C5H8O3S2 (P21/c): calculated and measured properties

### Volume
| source | value | notes |
|---|---|---|
| PET-MAD-S 1.6+D3(BJ) (machine-learned potential) | 11.1 Å³/atom | calculated |
| r²SCAN+D3(BJ) | 10.81 Å³/atom | calculated |
| r²SCAN+rVV10 | 10.68 Å³/atom | calculated |
| HSE06+D3 | 11.13 Å³/atom | calculated |
| rVV10 | 10.76 Å³/atom | calculated |
| lab | 11.37 Å³/atom | 150 K, diffraction |